Simulation summary

Bi2GeO5 (space group No. 36), -2% equibiaxial strain in (100) by r2SCAN → cell parameter a 15.96 Å, lattice constant b 5.411 Å, cell length c 5.292 Å, ρ 8.291 g/cm³, average nearest-neighbor distance 1.965 Å, shortest bond length from O to its first coordination sphere 1.734 Å; vs experiment: Bi2GeO5 (Cmc21): a = 15.667, b = 5.493, c = 5.376 Å (diffraction, on the paper's own axes)
Hf2AuAs4 (space group P-4m2) by r2SCAN → ρ 10.52 g/cm³, average nearest-neighbor distance 2.666 Å, cell parameter a 3.743 Å, cell length c 9.617 Å, ⟨d⟩ from the Au site to its 4 NNs 2.591 Å
Pd4Co3Sn2 (space group No. 12) by TASK → density of states within about 0.2 eV of the Fermi energy 0.645 states/eV per atom, electron spin polarization in an energy window around EF -60.78 %, maximum spin magnetic moment on a single atom 2.028 μ_B
NiSn2 (space group No. 69) by BEEF-vdW → density of states within about 0.4 eV of the Fermi energy 0.456 states/eV per atom
C6H28N6S6Si2 (space group No. 2) by LDA (remark: doubtful: the cell isn't fully relaxed) → theoretical Eg 3.27 eV
tetragonal InTe (space group I4/mcm), +1.6% uniaxial strain along [001] by PET-OMat-S (machine-learned potential) → atomic volume 34.0 A^3/atom; vs experiment: unstrained InTe (Fm-3m): volume = 29.22 Å³/atom (diffraction)
MnP-type MoAs (space group Pnma), +2% biaxial strain in the (001) plane by r2SCAN → cell parameter a 6.159 Å, lattice constant b 3.448 Å, cell length c 6.263 Å, ρ 8.533 g/cm³, average nearest-neighbor distance 2.548 Å, shortest bond length from Mo to its first coordination sphere 2.548 Å
Mg6Ir2Ag (space group No. 164) by HSE06 → K0 85 GPa
HgAl4As4Se (space group R3m) by SCAN → hole conductivity effective mass (directional harmonic mean) 0.322 m0
Pt2Ni9Ge (space group No. 123) by PBEsol → density of states within about 0.4 eV of the Fermi energy 1.387 states/eV per atom, electron spin polarization in an energy window around EF -31.52 %, maximum spin magnetic moment on a single atom 0.655 μ_B
KBaP (space group No. 216) by LAK → electron effective mass 0.29 m0
monoclinic hafnium oxide, [010]–[001] shear strain: +4.5% by PBEsol → theoretical Eg 3.98 eV; vs experiment: unstrained HfO2 (monoclinic, P21/c): band gap = 5.7 eV
CoPtIr2Si4 (space group Pm) by MACE-MPA-0 (machine-learned potential) → E_f -0.66 eV per atom
Sc3RuGa3Ge2 (space group No. 189) by WC → theoretical Eg 0.00 eV
TiCo6Al5 (space group No. 65) by SevenNet-l3i5 (machine-learned potential) → E_f -0.65 eV per atom
ordered Cs0.5Rb0.5InBr2 (space group No. 5), 100% unlike-species pairs, C2 ordering by PET-MAD-S 1.6 (machine-learned potential) → atomic volume 40.4 A^3/atom